Relaxed structures from a DFT study of interstitial Si in BN (F-43m)

They can include metastable forms and reference structures, such as a clean host or a free molecule. Learned potentials proposed many of the starting structures, and made any amorphous part.

A periodic cell (B140N140Si, charge -1, net moment 1 μB), relaxed in r2SCAN:
281
Lattice="0 -10.829 -7.2194 10.829 7.2194 0 7.2194 0 10.829" pbc="T T T"
N 0.901 -9.923 -6.309
N 2.708 -8.136 -6.333
N 9.929 -4.513 -6.309
B 3.61 -9.019 -5.412
B 1.808 -7.238 -5.438
B 5.421 -7.223 -5.425
B 7.23 -5.417 -5.425
B 9.03 -3.61 -5.415
B 10.828 -1.802 -5.41
N 2.712 -6.358 -4.568
N 4.569 -4.537 -4.598
N 2.705 -9.899 -4.484
N 0.901 -8.118 -4.509
N 4.517 -8.12 -4.517
N 6.327 -6.323 -4.524
N 8.128 -4.514 -4.512
N 6.349 -2.713 -4.54
N 9.926 -2.704 -4.505
B 1.819 -5.447 -3.688
B 3.655 -3.649 -3.722
B 1.804 -9.004 -3.593
B 3.61 -7.216 -3.622
B 7.212 -7.218 -3.606
B 5.426 -5.422 -3.633
B 9.015 -5.413 -3.592
B 7.23 -3.615 -3.615
B 10.824 -3.598 -3.59
B 9.028 -1.802 -3.603
B 10.834 0.013 -3.601
N 2.789 -4.603 -2.951
N 4.634 -2.789 -2.804
N 2.705 -8.105 -2.7
N 6.309 -8.113 -2.706
N 4.515 -6.313 -2.718
N 8.116 -6.318 -2.697
N 6.337 -4.533 -2.712
N 9.921 -4.507 -2.691
N 8.124 -2.708 -2.702
N 11.728 -2.695 -2.692
N 6.322 -0.907 -2.707
N 9.929 -0.897 -2.698
N 8.128 0.902 -2.702
N 11.741 0.922 -2.703
B 2.062 -3.355 -2.478
Si 3.364 -2.054 -1.881
B 3.604 -9.009 -1.801
B 5.404 -7.207 -1.809
B 9.02 -7.217 -1.801
B 3.575 -5.38 -1.835
B 7.22 -5.42 -1.801
B 10.827 -5.411 -1.795
B 5.447 -3.633 -1.815
B 9.022 -3.607 -1.794
B 12.632 -3.599 -1.795
B 7.218 -1.808 -1.799
B 10.829 -1.795 -1.793
B 5.401 -0.019 -1.799
B 9.026 0.001 -1.792
B 12.631 0.022 -1.797
B 7.224 1.8 -1.803
B 10.844 1.82 -1.766
B 1.781 -3.619 -1.071
N 4.504 -8.108 -0.901
N 8.113 -8.114 -0.905
N 2.691 -6.297 -0.896
N 6.307 -6.311 -0.899
N 9.925 -6.316 -0.897
N 4.49 -4.488 -0.895
N 8.121 -4.513 -0.895
N 11.732 -4.508 -0.896
N 6.32 -2.713 -0.895
N 9.925 -2.704 -0.893
N 13.535 -2.698 -0.897
N 0.925 -0.922 -0.898
N 4.505 -0.912 -0.873
N 8.119 -0.905 -0.895
N 11.729 -0.894 -0.891
N 6.316 0.895 -0.904
N 9.921 0.897 -0.885
N 8.127 2.704 -0.901
N 9.943 4.496 -0.902
N 11.633 2.609 -0.678
N 2.709 -2.703 -0.395
B 5.408 -9.014 -0.005
B 3.603 -7.204 0
B 7.21 -7.215 0
B 5.401 -5.408 0.002
B 9.023 -5.415 0.004
B 12.638 -5.415 0.001
B 7.218 -3.612 0.009
B 10.83 -3.608 0.005
B 14.441 -3.604 -0.002
B 5.416 -1.812 0.023
B 9.021 -1.806 0.008
B 12.634 -1.797 0.005
B 0.008 -0.009 -0.002
B 3.603 0.001 0.019
B 7.215 -0.003 0.006
B 10.827 -0.005 0.022
B 5.417 1.799 -0.004
B 9.018 1.803 0.017
B 7.228 3.607 -0.005
B 9.04 5.41 -0.008
B 12.619 1.758 0.085
B 10.781 3.598 0.082
B 3.648 -3.635 0.188
B 1.776 -1.763 0.186
N 6.309 -8.116 0.901
N 4.508 -6.316 0.914
N 8.12 -6.32 0.902
N 11.735 -6.32 0.9
N 6.317 -4.514 0.913
N 9.928 -4.513 0.904
N 13.543 -4.512 0.898
N 8.121 -2.709 0.909
N 11.734 -2.707 0.905
N 15.345 -2.703 0.898
N 6.321 -0.903 0.914
N 9.922 -0.908 0.913
N 13.538 -0.901 0.909
N 4.513 0.908 0.909
N 8.115 0.899 0.909
N 6.321 2.704 0.896
N 8.128 4.511 0.9
N 2.712 -4.563 1.013
N 4.568 -2.709 0.994
N 2.701 -0.839 0.993
N 11.726 0.86 0.968
N 9.882 2.704 0.964
N 11.677 4.523 1.013
B 7.212 -9.02 1.798
B 5.413 -7.218 1.805
B 9.024 -7.225 1.799
B 7.218 -5.419 1.805
B 10.833 -5.419 1.8
B 5.442 -3.61 1.85
B 9.024 -3.613 1.807
B 12.643 -3.611 1.8
B 16.256 -3.614 1.792
B 7.222 -1.805 1.815
B 10.83 -1.809 1.81
B 14.446 -1.805 1.802
B 5.413 0.004 1.81
B 9.021 0 1.811
B 12.633 -0.023 1.837
B 7.214 1.806 1.806
B 10.816 1.795 1.838
B 9.002 3.61 1.833
B 3.618 -1.788 1.851
B 1.802 0.036 1.851
B 14.44 1.779 1.86
B 12.62 3.602 1.869
B 10.802 5.421 1.86
N 6.325 -9.932 2.703
N 8.12 -8.125 2.701
N 6.317 -6.321 2.707
N 9.93 -6.326 2.696
N 4.522 -4.522 2.737
N 8.123 -4.518 2.704
N 11.741 -4.517 2.695
N 15.358 -4.517 2.694
N 6.333 -2.707 2.73
N 9.929 -2.711 2.704
N 13.55 -2.711 2.699
N 4.514 -0.887 2.73
N 8.121 -0.898 2.708
N 11.736 -0.919 2.721
N 15.347 -0.907 2.71
N 6.312 0.909 2.706
N 9.919 0.9 2.721
N 13.54 0.878 2.744
N 8.105 2.711 2.719
N 11.72 2.698 2.745
N 9.903 4.518 2.743
N 13.533 4.519 2.738
N 11.72 6.336 2.742
B 9.023 -9.031 3.604
B 7.22 -7.225 3.604
B 10.835 -7.232 3.594
B 5.419 -5.42 3.62
B 9.028 -5.424 3.597
B 12.648 -5.423 3.591
B 7.226 -3.61 3.613
B 10.839 -3.617 3.597
B 14.46 -3.615 3.593
B 5.413 -1.797 3.616
B 9.025 -1.802 3.603
B 12.646 -1.816 3.607
B 16.254 -1.81 3.606
B 3.607 0.017 3.625
B 7.213 0.01 3.602
B 10.83 -0.002 3.611
B 14.445 -0.013 3.626
B 5.411 1.813 3.61
B 9.015 1.814 3.609
B 12.634 1.795 3.631
B 10.819 3.613 3.629
B 14.438 3.608 3.623
B 12.629 5.425 3.63
N 8.122 -6.328 4.495
N 11.744 -6.334 4.484
N 6.316 -4.517 4.505
N 9.936 -4.526 4.485
N 13.563 -4.519 4.482
N 4.501 -2.704 4.508
N 8.121 -2.703 4.495
N 11.752 -2.714 4.488
N 15.356 -2.71 4.504
N 6.306 -0.889 4.498
N 9.93 -0.891 4.492
N 13.546 -0.912 4.517
N 17.148 -0.904 4.513
N 4.507 0.917 4.517
N 8.113 0.924 4.493
N 11.733 0.898 4.52
N 15.347 0.895 4.523
N 9.921 2.714 4.517
N 13.538 2.704 4.526
N 11.729 4.517 4.527
N 13.533 6.328 4.525
B 7.223 -5.419 5.397
B 10.848 -5.435 5.376
B 5.401 -3.608 5.396
B 9.033 -3.61 5.374
B 12.669 -3.622 5.374
B 7.205 -1.789 5.383
B 10.84 -1.803 5.374
B 14.457 -1.811 5.407
B 5.408 0.011 5.411
B 9.017 0.028 5.378
B 12.638 -0.008 5.417
B 16.25 -0.001 5.421
B 7.211 1.816 5.408
B 10.828 1.814 5.409
B 14.443 1.799 5.424
B 12.636 3.61 5.422
B 14.437 5.42 5.416
N 9.948 -2.695 6.218
N 8.102 -0.848 6.234
N 8.117 -4.523 6.267
N 6.279 -2.704 6.264
N 11.736 -0.906 6.308
N 15.349 -0.904 6.321
N 6.306 0.918 6.308
N 9.924 0.929 6.288
N 13.54 0.897 6.321
N 17.152 0.904 6.318
N 11.734 2.708 6.319
N 15.344 2.705 6.319
N 13.54 4.514 6.319
N 15.337 6.325 6.313
B 7.19 -3.598 7.141
B 8.989 -1.765 7.107
B 12.674 -1.817 7.192
B 7.211 0.012 7.195
B 10.821 0.032 7.19
B 14.444 -0.001 7.225
B 9.017 1.812 7.209
B 12.638 1.801 7.221
B 16.257 1.807 7.226
B 10.83 3.608 7.219
B 14.446 3.608 7.219
B 16.245 5.416 7.204
N 8.033 -2.628 7.874
N 9.848 -0.785 8.024
N 6.32 -0.898 8.106
N 8.1 0.922 8.111
N 11.731 0.899 8.117
N 9.926 2.704 8.116
N 13.541 2.704 8.12
N 17.165 2.716 8.123
N 15.35 4.51 8.116
B 7.254 -1.841 8.991
B 9.001 0.03 9.009
B 10.829 1.797 9.019
B 12.64 3.604 9.018
B 16.261 3.607 9.024
B 14.451 5.41 9.015
N 9.923 0.9 9.924
N 11.736 2.699 9.916
N 13.547 4.506 9.915

A periodic cell (B140N140Si, charge +1, net moment 1 μB), relaxed in r2SCAN:
281
Lattice="0 -10.829 -7.2194 10.829 7.2194 0 7.2194 0 10.829" pbc="T T T"
B 10.822 -3.609 -7.21
N 0.898 -9.924 -6.309
N 2.707 -8.136 -6.333
N 9.923 -4.511 -6.307
B 3.608 -9.018 -5.411
B 1.803 -7.241 -5.441
B 5.42 -7.224 -5.426
B 7.226 -5.414 -5.422
B 9.023 -3.606 -5.41
B 10.823 -1.801 -5.409
N 2.71 -6.357 -4.566
N 4.561 -4.54 -4.591
N 2.704 -9.903 -4.488
N 0.9 -8.119 -4.511
N 4.516 -8.12 -4.517
N 6.325 -6.323 -4.521
N 8.123 -4.513 -4.51
N 6.338 -2.713 -4.532
N 9.923 -2.704 -4.504
B 1.809 -5.466 -3.699
B 3.678 -3.663 -3.744
B 1.801 -9.009 -3.595
B 3.61 -7.225 -3.623
B 7.215 -7.22 -3.606
B 5.432 -5.428 -3.63
B 9.016 -5.412 -3.591
B 7.229 -3.613 -3.612
B 10.823 -3.599 -3.59
B 9.026 -1.802 -3.605
B 10.828 0.005 -3.609
N 2.782 -4.603 -2.932
N 4.592 -2.797 -2.793
N 2.706 -8.107 -2.701
N 6.312 -8.117 -2.707
N 4.516 -6.316 -2.716
N 8.117 -6.319 -2.698
N 6.331 -4.531 -2.708
N 9.921 -4.507 -2.694
N 8.122 -2.708 -2.703
N 11.728 -2.697 -2.694
N 6.317 -0.908 -2.708
N 9.929 -0.896 -2.702
N 8.127 0.903 -2.706
N 11.743 0.921 -2.708
B 2.002 -3.418 -2.532
B 3.606 -9.015 -1.801
B 5.412 -7.218 -1.806
B 9.022 -7.218 -1.8
B 3.605 -5.416 -1.833
B 7.224 -5.423 -1.798
B 10.827 -5.411 -1.795
B 5.45 -3.644 -1.806
B 9.024 -3.608 -1.796
B 12.631 -3.602 -1.796
Si 3.472 -1.946 -1.822
B 7.224 -1.807 -1.803
B 10.829 -1.798 -1.797
B 5.421 0.003 -1.806
B 9.028 0.002 -1.801
B 12.632 0.01 -1.801
B 7.224 1.805 -1.807
B 10.839 1.815 -1.797
B 1.818 -3.596 -1.103
N 4.507 -8.113 -0.901
N 8.116 -8.118 -0.903
N 2.697 -6.297 -0.896
N 6.309 -6.315 -0.898
N 9.925 -6.318 -0.898
N 4.49 -4.497 -0.892
N 8.121 -4.514 -0.897
N 11.732 -4.51 -0.898
N 6.318 -2.713 -0.898
N 9.926 -2.704 -0.896
N 13.536 -2.7 -0.899
N 0.916 -0.924 -0.893
N 4.526 -0.89 -0.861
N 8.122 -0.902 -0.9
N 11.732 -0.893 -0.896
N 6.319 0.9 -0.905
N 9.933 0.909 -0.896
N 8.128 2.707 -0.905
N 9.943 4.503 -0.9
N 11.682 2.661 -0.712
N 2.71 -2.7 -0.455
B 5.409 -9.018 -0.002
B 3.612 -7.216 0.005
B 7.215 -7.219 0.003
B 5.413 -5.421 0.012
B 9.025 -5.416 0.003
B 12.636 -5.415 0
B 7.225 -3.616 0.009
B 10.831 -3.609 0.002
B 14.438 -3.606 -0.001
B 5.438 -1.811 0.033
B 9.025 -1.806 0.003
B 12.635 -1.801 0.003
B 3.603 0.023 0.031
B 7.223 0 0.002
B 10.829 -0.005 0.012
B 5.417 1.805 -0.004
B 9.019 1.805 0.008
B 7.223 3.61 -0.006
B 9.027 5.418 -0.001
B 12.639 1.748 0.1
B 10.769 3.617 0.099
B 3.67 -3.647 0.19
B 1.764 -1.74 0.19
N 6.311 -8.12 0.902
N 4.511 -6.32 0.914
N 8.121 -6.321 0.901
N 11.733 -6.32 0.899
N 6.318 -4.516 0.911
N 9.928 -4.514 0.902
N 13.541 -4.513 0.898
N 8.123 -2.708 0.906
N 11.734 -2.706 0.902
N 15.344 -2.705 0.899
N 6.325 -0.902 0.913
N 9.925 -0.904 0.906
N 13.539 -0.901 0.906
N 4.513 0.909 0.909
N 8.121 0.903 0.903
N 11.73 0.873 0.949
N 6.321 2.705 0.895
N 9.895 2.707 0.947
N 8.125 4.513 0.9
N 2.72 -4.556 0.996
N 4.562 -2.709 0.98
N 2.701 -0.847 0.981
N 11.684 4.529 0.996
B 7.21 -9.019 1.802
B 5.416 -7.224 1.809
B 9.023 -7.224 1.8
B 7.222 -5.423 1.806
B 10.832 -5.418 1.799
B 5.446 -3.616 1.848
B 9.026 -3.615 1.803
B 12.64 -3.611 1.799
B 16.246 -3.608 1.797
B 7.228 -1.805 1.813
B 10.832 -1.809 1.805
B 14.444 -1.806 1.803
B 5.416 0.005 1.811
B 9.024 0.001 1.805
B 12.637 -0.022 1.832
B 7.216 1.807 1.803
B 10.82 1.798 1.834
B 9.002 3.614 1.829
B 3.618 -1.789 1.854
B 1.797 0.037 1.852
B 14.449 1.775 1.858
B 12.623 3.604 1.869
B 10.797 5.43 1.86
N 6.32 -9.932 2.706
N 8.119 -8.127 2.702
N 6.317 -6.323 2.707
N 9.929 -6.326 2.697
N 4.521 -4.522 2.731
N 8.123 -4.518 2.702
N 11.738 -4.516 2.696
N 15.353 -4.515 2.698
N 6.332 -2.707 2.724
N 9.929 -2.71 2.701
N 13.546 -2.71 2.7
N 4.514 -0.89 2.725
N 8.124 -0.899 2.705
N 11.735 -0.913 2.715
N 15.345 -0.907 2.71
N 6.314 0.908 2.704
N 9.923 0.903 2.715
N 13.54 0.882 2.736
N 8.11 2.711 2.714
N 11.724 2.701 2.737
N 9.906 4.518 2.737
N 13.533 4.517 2.731
N 11.721 6.333 2.738
B 9.018 -9.027 3.606
B 7.218 -7.226 3.604
B 10.832 -7.231 3.593
B 5.418 -5.423 3.618
B 9.026 -5.425 3.594
B 12.644 -5.421 3.591
B 7.225 -3.614 3.608
B 10.836 -3.615 3.593
B 14.453 -3.612 3.596
B 5.413 -1.8 3.614
B 9.027 -1.803 3.598
B 12.644 -1.812 3.604
B 16.248 -1.807 3.609
B 3.606 0.014 3.625
B 7.216 0.008 3.6
B 10.832 0 3.607
B 14.444 -0.012 3.624
B 5.413 1.81 3.609
B 9.018 1.814 3.608
B 12.636 1.796 3.63
B 10.82 3.614 3.63
B 14.438 3.606 3.624
B 12.627 5.425 3.632
N 8.12 -6.329 4.495
N 11.741 -6.333 4.486
N 6.315 -4.519 4.504
N 9.933 -4.524 4.487
N 13.557 -4.517 4.487
N 4.502 -2.705 4.506
N 8.121 -2.705 4.495
N 11.747 -2.712 4.492
N 15.349 -2.709 4.507
N 6.307 -0.892 4.497
N 9.93 -0.893 4.494
N 13.543 -0.911 4.516
N 17.146 -0.905 4.513
N 4.509 0.913 4.516
N 8.116 0.92 4.495
N 11.732 0.899 4.517
N 15.345 0.895 4.521
N 9.922 2.712 4.516
N 13.537 2.704 4.522
N 11.729 4.515 4.524
N 13.533 6.325 4.522
B 7.216 -5.425 5.39
B 10.842 -5.441 5.368
B 5.397 -3.612 5.392
B 9.026 -3.617 5.369
B 12.666 -3.619 5.373
B 7.199 -1.795 5.375
B 10.842 -1.799 5.374
B 14.453 -1.808 5.408
B 5.407 0.008 5.411
B 9.018 0.027 5.375
B 12.64 -0.003 5.412
B 16.246 -0.003 5.418
B 7.214 1.813 5.409
B 10.829 1.814 5.409
B 14.442 1.8 5.42
B 12.635 3.61 5.422
B 14.435 5.418 5.416
N 9.943 -2.698 6.243
N 8.098 -0.857 6.241
N 8.114 -4.525 6.268
N 6.28 -2.706 6.266
N 11.734 -0.907 6.309
N 15.345 -0.904 6.32
N 6.308 0.913 6.31
N 9.924 0.918 6.296
N 13.538 0.898 6.319
N 17.149 0.902 6.315
N 11.733 2.706 6.318
N 15.343 2.704 6.316
N 13.539 4.513 6.318
N 15.338 6.323 6.313
B 7.172 -3.609 7.131
B 8.975 -1.742 7.086
B 12.671 -1.809 7.185
B 7.205 0.016 7.199
B 10.829 0.031 7.183
B 14.445 0 7.219
B 9.019 1.813 7.212
B 12.638 1.804 7.216
B 16.249 1.803 7.218
B 10.83 3.609 7.218
B 14.441 3.607 7.217
B 16.235 5.415 7.203
N 8.035 -2.637 7.899
N 9.839 -0.827 8.035
N 6.317 -0.899 8.11
N 8.102 0.914 8.116
N 11.728 0.896 8.117
N 9.925 2.703 8.117
N 13.54 2.704 8.119
N 17.163 2.718 8.118
N 15.348 4.51 8.117
B 7.218 -1.81 8.994
B 8.99 0.032 9.018
B 10.828 1.803 9.018
B 12.637 3.606 9.016
B 16.25 3.609 9.021
B 14.445 5.412 9.017
N 9.921 0.897 9.923
N 11.733 2.698 9.916
N 13.543 4.507 9.916

A periodic cell (B140N140Si, charge +3, net moment 1 μB), relaxed in r2SCAN:
281
Lattice="0 -10.829 -7.2194 10.829 7.2194 0 7.2194 0 10.829" pbc="T T T"
N 0.899 -9.923 -6.315
N 2.705 -8.121 -6.319
N 9.924 -4.509 -6.315
B 3.606 -9.019 -5.408
B 1.795 -7.233 -5.427
B 5.416 -7.225 -5.418
B 7.228 -5.415 -5.418
B 9.026 -3.606 -5.414
B 10.822 -1.804 -5.413
N 2.705 -9.922 -4.508
N 0.899 -8.124 -4.514
N 4.511 -8.119 -4.509
N 2.703 -6.325 -4.521
N 6.327 -6.326 -4.514
N 4.551 -4.55 -4.55
N 8.127 -4.514 -4.514
N 6.345 -2.708 -4.536
N 9.926 -2.707 -4.512
B 1.759 -5.487 -3.655
B 3.833 -3.668 -3.665
B 1.8 -9.027 -3.607
B 3.608 -7.231 -3.609
B 7.228 -7.226 -3.608
B 5.454 -5.449 -3.607
B 9.029 -5.415 -3.604
B 7.245 -3.615 -3.615
B 10.828 -3.608 -3.604
B 9.028 -1.807 -3.612
B 10.815 -0.017 -3.618
N 4.644 -2.78 -2.78
N 2.707 -8.12 -2.707
N 6.316 -8.121 -2.707
N 4.512 -6.312 -2.706
N 8.128 -6.322 -2.706
N 2.678 -4.534 -2.739
N 6.345 -4.535 -2.707
N 9.927 -4.511 -2.705
N 8.126 -2.71 -2.708
N 11.731 -2.706 -2.706
N 6.329 -0.898 -2.713
N 9.924 -0.906 -2.709
N 8.123 0.902 -2.711
N 11.722 0.893 -2.711
B 3.608 -9.028 -1.803
B 5.423 -7.229 -1.797
B 3.655 -5.456 -1.759
B 7.243 -5.431 -1.798
B 10.832 -5.412 -1.804
B 5.496 -3.657 -1.784
B 9.033 -3.612 -1.802
B 12.633 -3.61 -1.803
Si 3.574 -1.841 -1.841
B 7.238 -1.807 -1.805
B 10.83 -1.809 -1.805
B 5.448 0.033 -1.813
B 9.022 -0.007 -1.807
B 12.632 -0.014 -1.805
B 7.225 1.813 -1.81
B 10.803 1.778 -1.811
B 1.749 -3.665 -1.583
N 4.51 -8.119 -0.902
N 8.121 -8.116 -0.905
N 2.708 -6.313 -0.902
N 6.32 -6.32 -0.9
N 9.93 -6.316 -0.902
N 4.517 -4.512 -0.898
N 8.129 -4.516 -0.899
N 11.732 -4.511 -0.903
N 6.33 -2.713 -0.897
N 9.929 -2.707 -0.902
N 13.537 -2.707 -0.903
N 0.902 -0.897 -0.899
N 4.556 -0.858 -0.86
N 8.123 -0.905 -0.903
N 11.733 -0.902 -0.902
N 6.326 0.912 -0.905
N 9.922 0.897 -0.904
N 8.126 2.71 -0.904
N 11.695 2.671 -0.865
N 9.931 4.514 -0.904
N 2.635 -2.779 -0.772
B 5.406 -9.017 0.003
B 3.616 -7.23 0.01
B 7.221 -7.218 0.003
B 5.432 -5.431 0.018
B 9.031 -5.416 0.002
B 12.634 -5.412 -0.002
B 7.238 -3.619 0.01
B 10.832 -3.611 -0.001
B 14.435 -3.609 0
B 5.448 -1.812 0.032
B 9.03 -1.809 -0.001
B 12.635 -1.809 0
B 3.602 0.033 0.032
B 7.227 0 0
B 10.828 -0.009 0.002
B 5.416 1.812 -0.001
B 9.019 1.802 0.001
B 12.636 1.771 0.038
B 7.218 3.612 -0.003
B 10.796 3.613 0.038
B 9.014 5.424 0.007
B 3.63 -3.657 0.08
B 1.758 -1.783 0.08
N 6.31 -8.115 0.902
N 4.513 -6.32 0.906
N 8.123 -6.318 0.902
N 11.734 -6.315 0.902
N 2.707 -4.535 0.929
N 6.321 -4.515 0.905
N 9.929 -4.513 0.903
N 13.538 -4.512 0.902
N 4.517 -2.712 0.913
N 8.127 -2.709 0.905
N 11.733 -2.707 0.902
N 15.341 -2.707 0.902
N 2.702 -0.896 0.914
N 6.326 -0.904 0.91
N 9.927 -0.905 0.902
N 13.537 -0.903 0.902
N 4.51 0.911 0.91
N 8.122 0.901 0.902
N 11.731 0.893 0.911
N 6.317 2.708 0.9
N 9.918 2.706 0.91
N 8.123 4.513 0.9
N 11.709 4.513 0.929
B 7.203 -9.003 1.808
B 5.413 -7.22 1.808
B 9.023 -7.216 1.802
B 7.222 -5.422 1.804
B 10.831 -5.414 1.8
B 5.422 -3.619 1.817
B 9.028 -3.615 1.801
B 12.636 -3.609 1.8
B 16.234 -3.599 1.809
B 3.608 -1.804 1.822
B 7.228 -1.809 1.809
B 10.833 -1.807 1.8
B 14.44 -1.804 1.804
B 1.796 0.012 1.822
B 5.415 0.001 1.811
B 9.027 -0.001 1.802
B 12.638 -0.008 1.81
B 7.218 1.804 1.803
B 10.828 1.802 1.813
B 14.443 1.788 1.826
B 9.018 3.611 1.812
B 12.628 3.606 1.83
B 10.813 5.423 1.828
N 6.315 -9.923 2.707
N 8.118 -8.119 2.706
N 6.315 -6.318 2.705
N 9.926 -6.32 2.703
N 4.512 -4.516 2.71
N 8.12 -4.516 2.704
N 11.732 -4.511 2.707
N 15.344 -4.511 2.703
N 6.317 -2.71 2.706
N 9.928 -2.708 2.707
N 13.538 -2.707 2.706
N 4.51 -0.902 2.707
N 8.126 -0.903 2.709
N 11.733 -0.905 2.709
N 15.341 -0.903 2.706
N 6.316 0.902 2.707
N 9.928 0.901 2.708
N 13.537 0.896 2.713
N 8.12 2.707 2.705
N 11.729 2.706 2.712
N 9.922 4.514 2.712
N 13.535 4.512 2.71
N 11.729 6.321 2.713
B 9.015 -9.011 3.616
B 7.213 -7.223 3.604
B 10.827 -7.222 3.602
B 5.41 -5.422 3.606
B 9.017 -5.429 3.592
B 12.636 -5.415 3.6
B 7.208 -3.62 3.594
B 10.83 -3.612 3.595
B 14.446 -3.606 3.6
B 18.032 -3.591 3.626
B 5.408 -1.807 3.606
B 9.026 -1.807 3.597
B 12.645 -1.8 3.598
B 16.243 -1.801 3.607
B 3.606 0.001 3.614
B 7.217 0.002 3.603
B 10.839 0.007 3.599
B 14.443 -0.001 3.608
B 5.413 1.803 3.611
B 9.027 1.814 3.602
B 12.638 1.807 3.61
B 10.829 3.616 3.613
B 14.437 3.608 3.612
B 12.631 5.418 3.617
N 8.117 -6.324 4.504
N 11.731 -6.323 4.504
N 6.31 -4.518 4.504
N 9.924 -4.522 4.502
N 13.547 -4.513 4.501
N 4.509 -2.708 4.508
N 8.114 -2.711 4.502
N 11.732 -2.707 4.515
N 15.348 -2.707 4.504
N 6.311 -0.903 4.505
N 9.929 -0.903 4.516
N 13.54 -0.902 4.509
N 17.145 -0.904 4.509
N 4.511 0.903 4.512
N 8.121 0.912 4.502
N 11.735 0.905 4.508
N 15.34 0.9 4.51
N 9.929 2.713 4.506
N 13.537 2.708 4.51
N 11.733 4.515 4.512
N 13.537 6.318 4.513
B 8.981 -3.655 5.341
B 7.193 -5.441 5.387
B 10.825 -5.442 5.387
B 5.398 -3.617 5.399
B 12.674 -3.608 5.379
B 7.193 -1.809 5.387
B 10.875 -1.761 5.373
B 14.461 -1.801 5.396
B 5.405 0.002 5.412
B 9.028 0.039 5.38
B 12.653 0.016 5.398
B 16.241 -0.005 5.407
B 7.218 1.814 5.412
B 10.837 1.828 5.398
B 14.44 1.807 5.407
B 9.031 3.614 5.413
B 12.637 3.617 5.413
B 14.435 5.415 5.414
N 8.1 -4.535 6.293
N 6.308 -2.711 6.306
N 9.897 -2.738 6.293
N 8.085 -0.863 6.279
N 11.737 -0.898 6.316
N 15.345 -0.903 6.312
N 6.307 0.913 6.315
N 9.928 0.93 6.293
N 13.54 0.905 6.313
N 17.139 0.895 6.311
N 11.736 2.714 6.313
N 15.339 2.706 6.312
N 13.539 4.514 6.316
N 15.342 6.317 6.317
B 7.148 -3.654 7.173
B 12.715 -1.785 7.172
B 8.967 -1.581 7.163
B 7.185 0.04 7.22
B 14.452 0.008 7.209
B 10.851 0.081 7.171
B 9.02 1.831 7.213
B 12.645 1.822 7.209
B 16.23 1.793 7.208
B 10.833 3.618 7.216
B 14.436 3.613 7.214
B 16.231 5.415 7.216
B 9.45 -3.184 7.643
N 9.855 -0.771 8.049
N 8.1 -2.736 8.089
N 6.321 -0.902 8.121
N 8.099 0.93 8.12
N 11.738 0.915 8.116
N 9.927 2.711 8.118
N 13.54 2.711 8.119
N 17.138 2.7 8.117
N 15.343 4.514 8.119
B 8.978 0.081 9.043
B 10.83 1.823 9.021
B 12.635 3.615 9.019
B 16.231 3.611 9.021
B 14.435 5.417 9.021
B 7.178 -1.758 9.069
N 9.922 0.914 9.93
N 11.732 2.708 9.924
N 13.537 4.513 9.924

A periodic cell (B64N64Si, charge +4), relaxed in HSE06 with forces of up to 0.10 eV/Å left:
129
Lattice="-7.2194 0 7.2194 0 7.2194 7.2194 -7.2194 7.2194 0" pbc="T T T"
B -3.602 3.619 0.016
B -5.386 5.403 0.016
B -1.823 1.82 0.066
B -7.185 7.181 0.066
B -3.584 1.81 1.817
B -5.386 3.619 1.8
B -1.79 3.596 1.814
B -7.194 5.421 1.817
B -3.638 5.366 1.763
B -9.001 7.223 1.829
B -5.408 7.215 1.814
B -7.201 9.024 1.827
N -2.684 2.71 2.715
N -4.486 4.519 2.714
N -6.295 6.32 2.715
N -8.099 8.125 2.717
B -5.336 1.818 3.577
B -3.587 3.597 3.611
B -7.187 3.669 3.577
B -1.78 5.262 3.618
B -9.002 5.434 3.618
B -5.408 5.418 3.612
B -10.791 7.223 3.619
B -7.202 7.225 3.622
B -3.742 7.224 3.618
B -8.999 9.022 3.622
B -5.414 9.035 3.627
B -7.189 10.81 3.627
N -4.487 2.712 4.516
N -6.293 4.518 4.517
N -2.686 4.5 4.523
N -8.099 6.322 4.52
N -4.505 6.319 4.523
N -9.902 8.125 4.52
N -6.296 8.128 4.522
N -8.096 9.928 4.522
Si -7.181 1.824 5.438
B -9.044 3.67 5.436
B -5.352 3.653 5.421
B -10.804 5.42 5.427
B -7.2 5.431 5.42
B -3.592 5.413 5.431
B -12.554 7.18 5.436
B -8.999 7.226 5.418
B -5.413 7.231 5.431
B -10.793 9.024 5.42
B -7.197 9.026 5.423
B -8.993 10.811 5.431
B -3.651 9.086 5.481
B -7.139 12.573 5.481
B -1.815 7.19 5.568
N -8.102 4.519 6.326
N -4.474 4.53 6.324
N -9.904 6.321 6.323
N -6.294 6.325 6.325
N -2.7 6.305 6.342
N -11.705 8.122 6.326
N -8.097 8.127 6.323
N -4.488 8.129 6.324
N -9.9 9.93 6.325
N -6.293 9.932 6.327
N -8.096 11.736 6.324
N -6.219 2.786 6.401
B -9.01 5.417 7.212
B -5.389 5.429 7.231
B -10.807 7.214 7.212
B -7.19 7.231 7.207
B -8.994 9.034 7.207
B -5.392 9.04 7.229
B -10.795 10.835 7.231
B -7.184 10.832 7.229
B -7.2 3.654 7.268
B -3.6 7.228 7.251
B -12.571 9.024 7.268
B -8.995 12.624 7.251
N -8.101 2.713 8.132
N -9.905 4.519 8.134
N -6.294 4.531 8.144
N -11.705 6.319 8.134
N -8.096 6.317 8.113
N -4.489 6.324 8.13
N -13.511 8.123 8.132
N -9.907 8.129 8.113
N -6.295 8.128 8.131
N -2.697 8.127 8.144
N -11.694 9.93 8.143
N -8.096 9.929 8.131
N -4.49 9.933 8.13
N -9.899 11.736 8.13
N -6.291 11.735 8.13
N -8.097 13.528 8.144
B -9.004 7.221 8.878
B -7.189 5.412 9.027
B -5.369 7.228 9.02
B -10.812 9.035 9.027
B -7.141 9.084 8.972
B -12.608 10.835 9.044
B -8.996 10.856 9.02
B -10.801 12.643 9.038
N -8.094 4.5 9.931
N -6.276 6.303 9.918
N -11.724 8.13 9.931
N -4.474 8.127 9.922
N -13.513 9.931 9.937
N -9.921 9.948 9.918
N -6.294 9.93 9.93
N -11.708 11.736 9.938
N -8.098 11.75 9.922
N -9.902 13.542 9.935
N -9.88 6.345 9.959
N -8.128 8.096 9.96
B -9.011 7.213 10.824
B -7.051 7.186 10.805
B -9.038 9.174 10.806
B -10.82 10.857 10.844
B -12.587 12.623 10.845
N -8.127 6.345 11.711
N -9.879 8.097 11.711
N -6.211 8.06 11.676
N -11.708 9.93 11.742
N -8.164 10.013 11.676
N -13.514 11.736 11.742
N -9.916 11.751 11.74
N -11.693 13.528 11.741
B -12.611 10.832 12.657
N -9.908 9.931 13.545
N -11.709 11.734 13.548
N -13.513 13.535 13.545
N -8.162 8.063 13.626
